r2SCAN run on tantalum boride TaB (Pnma, No. 62) finished: modulus of elasticity in shear = 227 GPa, Young's modulus = 544 GPa
rev-vdW-DF2 run on PbS (R-3m) finished: formation energy from the elements = -0.56 eV/atom; vs experiment: PbS (Fm-3m): formation enthalpy = -100.4 kJ/mol (298 K)
r²SCAN+rVV10 run on gallium lead tin antimonide Ga15PbSnSb15 (R3m, No. 160), (01-12) surface (remark: perhaps lowered by a distortion) finished: E_surf = 0.77 J m-2
r2SCAN run on Mn-Co-Al compound Mn5Co6Al (Cmmm, No. 65) finished: energy cost of the most favourable interchange of two atoms of different species = -0.35 eV
r2SCAN run on antiperovskite SnMn3N (remark: the magnetic order is undecided) finished: net spin moment = 0.00 Bohr magnetons per atom; vs experiment: saturation moment per atom = 0.396 μB (perovskite, ferromagnetic, per Mn atom)
r2SCAN run on (0 1 1) TiAlLaBaO6 surface (Pmmm, No. 47) finished: E_surf = 1.33 J m-2
r2SCAN run on Pr-Co-Sn compound PrCoSn2 (P21/m, No. 11), (1 0 1) surface finished: r2SCAN E_ads(NH3, molecular) = -0.89 eV
r2SCAN run on scandium osmium oxide Sc5Os2O12 (C2/m, No. 12) finished: density ρ = 6.15 g/cc, energy relative to competing phases = 40 meV per atom, cohesive energy of the solid = 6.58 eV/atom
a learned potential, on slabs that it relaxed and DFT didn't run on Ba-Bi compound Ba5Bi3 (P63/mcm, No. 193), face: (0 0 1) finished: area-weighted surface energy of the Wulff shape (MLIP-relaxed slabs, no DFT relaxation) = 0.54 J m-2, area fraction of the dominant facet family in the Wulff shape (MLIP-relaxed slabs, no DFT relaxation) = 24 %, equilibrium morphology flatness from MLFF-optimised slabs without DFT re-optimisation = 1.24, equilibrium morphology elongation (slabs optimised with an ML potential, not with DFT) = 1, Wulff shape sphericity (MLIP-relaxed slabs, no DFT relaxation) = 0.97, relative area of the {001} form in the equilibrium morphology (slabs optimised with a machine-learning force field, not by DFT) = 15 %
r2SCAN run on Ga2BAs3 (Cmc21), (110) surface finished: E_surf = 0.69 J m-2
r²SCAN+rVV10 run on Li-Sr-Bi compound Li3Sr2Bi (R-3m, No. 166), (11-23) surface finished: E_surf = 0.48 J m-2
r2SCAN run on lanthanum palladium antimonide La3Pd4Sb4 (Immm, No. 71) finished: calculated VBM–CBM gap = 0.00 eV
r²SCAN+rVV10 run on cesium tungsten rhenium telluride CsW2ReTe3 (P21/m, No. 11), (2 0 -1) surface finished: E_surf = 0.32 J m-2
r2SCAN run on Ir8Os4Ti8Ge3Si5 (R3m, No. 160) finished: formation energy from the elements = -0.83 eV/atom
HSE06 run on gallium aluminum oxide Ga2Al4O9 (P3c1, No. 158) finished: calculated minimum direct band gap = 6.61 eV, calculated energy gap including spin-orbit interaction = 6.54 eV, density ρ = 4.90 g/cc, energy relative to competing phases = 17 meV per atom
r2SCAN run on tungsten beryllium silicide W2Be3Si (P63/mmc, No. 194), (21-30) surface finished: E_surf = 2.75 J m-2
r2SCAN run on Cu4La4O4SeS3 (P4mm, No. 99) finished: K0 = 88 GPa
r2SCAN run on zirconium nitride Zr37N38 (R-3, No. 148) finished: formation energy from the elements = -1.93 eV/atom
BEEF-vdW run on SiO2 (C2/m, No. 12) finished: volume = 17.1 Å^3/atom; vs experiment: volume = 19.52 Å³/atom (340 K, diffraction)
r2SCAN run on yttrium titanium niobium sulfide YTiNb2S6 (P6322, No. 182), (11-20) surface finished: electron work function = 4.88 eV
HSEsol run on potassium lead iodide K2PbI4 (Cmmm, No. 65) finished: calculated VBM–CBM gap = 3.58 eV
r²SCAN+rVV10 run on (1 1 1) elpasolite BiNaCs2Cl6 surface finished: E_surf = 0.29 J m-2
r2SCAN run on Cd2MgLi3Te3Br3 (Pmn21, No. 31) finished: formation energy from the elements = -1.21 eV/atom
r²SCAN+rVV10 run on BeSnN2 (P3m1) finished: net spin moment = 0.00 Bohr magnetons per atom